Te3Se4 (C2/m, monoclinic) (4.5 GPa) was studied in r2SCAN+D3(BJ), where its average DOS within approximately ±0.2 eV of the Fermi level equals 0.232 states/eV per atom.
Within r2SCAN meta-GGA, Ge3Sn2Se2Te3 (C2/m, monoclinic) is found to have a V/N of 27.2 Å³/atom.
Within r2SCAN meta-GGA, Co7Ti (Fm-3m, cubic) (remark: doubtful) is found to have a lattice constant a of 7.132 Å, a volumetric mass density of 8.430 g/cm^3 and a mean NN distance of 2.521 Å.
Within HSE06 hybrid DFT, CdYAsO (P4/nmm, tetragonal) (in the YZnAsO lattice) is found to have a theoretical Eg of 1.81 eV.
Bi3SbSe2Te4 (Pm, monoclinic) (biaxial ε∥ = +1%, (010) plane) was studied in HSE06+D3, where its theoretical lowest direct band-gap energy E_dir equals 0.650 eV.
Within HSE06+BSE, K6OSe2 (P-3m1, trigonal) is found to have an Eb (lowest direct exciton) of 0.686 eV and an E_opt (first bright exciton) of 2.020 eV.
Within WC, PbCoRhTi (F-43m, cubic) (remark: not the ground state; doubtful: it includes the strain energy of another functional's geometry) is found to have an E_f of -0.20 eV atom⁻¹.
Zn7HgS7Se (P3m1, trigonal) was studied in GGA-PBEsol (remark: doubtful: the gap is so narrow that the bands may be inverted), where its hole eff. mass (directional harmonic avg.) equals 0.255 mₑ.
BaSnS3 (Cmcm) was studied in PET-MAD-S 1.6 (machine-learned potential), where its V/N equals 24.9 Å³/atom.
Within r2SCAN+rVV10, Cr2W4NbZrN4 (I4mm, tetragonal) is found to have an average DOS within approximately ±0.4 eV of the Fermi level of 0.343 states/eV per atom.
Within DFT-LDA, Ba2IrO4 (I4/mmm) is found to have a theoretical Eg of 0.00 eV. As measured, Ba2IrO4 (I4/mmm) has a band gap of 0.11 eV (film, 295 K, optical absorption edge).
ZnMgRb2F6 (Fm-3m, cubic) (in the Rb2MgCdF6 lattice) was studied in PET-MAD-S 1.6 (machine-learned potential), where its polycrystalline P-wave velocity equals 4.605 km s⁻¹, its shear sound speed (polycrystalline) equals 2.656 km s⁻¹ and its elastic Debye temperature θD equals 355.6 K.
Within SevenNet-0 (machine-learned potential), Al3ZnNi2Y3 (P-62m, hexagonal) is found to have a frequency of the lowest Γ-point optical mode (negative values denote imaginary frequencies) of 92.87 1/cm.
Cd3Mn9CN2 (P-3m1, trigonal) was studied in HSE06 hybrid DFT, where its average DOS within approximately ±0.4 eV of the Fermi level equals 0.221 states/eV per atom, its electron spin polarization in an energy window around EF equals -33.28 % and its maximum spin magnetic moment on a single atom equals 3.673 Bohr magnetons.
Within r2SCAN meta-GGA, Hf4BP3 (Pm-3m) (at 6 GPa) is found to have a V/N of 16.3 Å³/atom.
Within GGA-PBEsol, Pt3AgNi4 (P2/m) is found to have a V/N of 13.1 Å³/atom.
Within vdW-DF-C09, In2CoNi2Pd (Cmmm, orthorhombic) (in the PdNi2AgIn2 lattice) is found to have a net magnetization of 0.44 Bohr magnetons per atom.
Hg3MgSe2Te2 (R3m) was studied in SCAN0, where its theoretical lowest direct band-gap energy E_dir equals 0.736 eV.
C5H4N2O3S2 (P-1, triclinic) (1 GPa) was studied in r2SCAN+rVV10, where its hole eff. mass (directional harmonic avg.) equals 1.643 mₑ.
TiFr2H6 (P-3m1, trigonal) was studied in r2SCAN meta-GGA (remark: doubtful), where its conduction-band effective mass equals 2.79 mₑ.
Within SevenNet-l3i5 (machine-learned potential), MoHf4Si3 (I4/mcm, tetragonal) is found to have a bulk elastic modulus of 149 GPa.
Within optPBE-vdW, Ge3Bi2Te6 (R3m, rhombohedral) is found to have a theoretical Eg of 0.00 eV. Experimentally, Ge3Bi2Te6 (R-3m) has a band gap of 0.24 eV (0 K).
Within MACE-MPA-0 (machine-learned potential), Li5PS (P4/mmm, tetragonal) is found to have a V/N of 14.4 Å³/atom.
Within r2SCAN+D3(BJ), C24H12Cl4N4O2S8 (P-1, triclinic) is found to have a longest S–neighbour distance in the first coordination sphere of 1.746 Å.
Within r2SCAN meta-GGA, ZrCu2Tl2Se4 (C2/m, monoclinic) (biaxial ε∥ = -0.5%, (001) plane) is found to have a total energy per atom referenced to zero strain of 0.388 meV per atom and a direction-averaged in-plane stress σip (positive for tension) of -0.443 GPa.
Ti2PSb (P63/mmc, hexagonal) (+2% [11-20] uniaxial strain, lateral dimensions fixed) was studied in HSE06 hybrid DFT, where its average DOS within approximately ±0.2 eV of the Fermi level equals 0.285 states/eV per atom, its total energy per atom referenced to zero strain equals 4.301 meV per atom and its uniaxial stress σ (positive in tension) equals 3.856 GPa.
Within r2SCAN+D3(BJ), C12H12N2Te2 (P-1) (-1.5% uniaxial strain along [001]) (remark: doubtful) is found to have a hole eff. mass (directional harmonic avg.) of 1.303 mₑ.
NiBaO2 (Cmcm, orthorhombic) was studied in r2SCAN meta-GGA, where its V/N equals 15.7 Å³/atom. When it is measured, the volume is 15.58 Å³/atom (diffraction).
Within GGA-PBEsol, Pb3Co2 (P-4c2, tetragonal) is found to have a volumetric mass density of 12.54 g/cm^3, a mean NN distance of 2.620 Å, a lattice constant a of 6.234 Å, a c-axis length of 10.08 Å and an average distance from the Pb site to the atoms in its nearest-neighbour shell of 2.661 Å.
Sc4ZrTaCo6 (I4/mmm) was studied in SevenNet-0 (machine-learned potential), where its bulk elastic modulus equals 129 GPa.
Within r2SCAN+D3(BJ), CdN3 (P21/c, monoclinic) (12 GPa) is found to have a theoretical Eg of 0.49 eV.
scheelite WSrO4 was studied in vdW-DF, where its theoretical lowest direct band-gap energy E_dir equals 4.239 eV.